{"formula": "BaSrMg2Si2", "sg": "P4mm", "case": "-3.6% [100] uniaxial strain", "xc": "LDA", "D(E) averaged from about 0.2 eV below to about 0.2 eV above E_F [states/eV per atom]": 0.116, "strain energy E_s [meV atom⁻¹]": 8.845, "uniaxial normal stress (compression negative) [GPa]": -3.073}
{"formula": "Co2NiCu3", "sg": "P3m1", "xc": "PBEsol+DMFT", "maximum long-time d-shell magnetic moment in the paramagnetic phase [Bohr magnetons]": 0.961, "highest instantaneous on-site magnetic moment of the d electrons [Bohr magnetons]": 1.645, "effective mass enhancement": 2.465}
{"formula": "SrLa2SnO6", "sg": "R-3", "xc": "WC", "Debye temperature (elastic) [K]": 370.6}
{"formula": "SbSeI (antimony selenide iodide)", "sg": "Pnma", "case": "under biaxial strain of +2.25% in the (001) plane, other dimensions fixed", "xc": "LDA", "strain energy E_s [meV atom⁻¹]": 5.368, "average of the two in-plane principal stresses (tension taken as positive) [GPa]": 1.267}
{"formula": "Zr2V2PtSe10", "sg": "P3m1", "xc": "r²SCAN+rVV10", "E_form [eV per atom]": -1.0}
{"formula": "Ga2AlPS3", "sg": "Cm", "xc": "r²SCAN", "E_form [eV per atom]": -0.9}
{"formula": "GaNbO4 (gallium orthoniobate)", "sg": "P1", "case": "59% unlike-species pairs, P1 ordering", "xc": "PBEsol", "remark": "doubtful: it relaxed to a cell whose proportions differ from the given one's by over 8%", "cell volume per atom [Å³ per atom]": 13, "observed": "GaNbO4 (C2): volume = 12.59 Å³/atom (diffraction)"}
{"formula": "AgCrTeF2", "sg": "P4/mmm", "case": "moments aligned in the same direction", "xc": "SCAN+rVV10", "D(E) averaged from about 0.4 eV below to about 0.4 eV above E_F [states/eV per atom]": 0.195, "degree of spin polarisation around E_F [%]": 51.81, "largest local magnetic moment (spin contribution) [Bohr magnetons]": 3.298}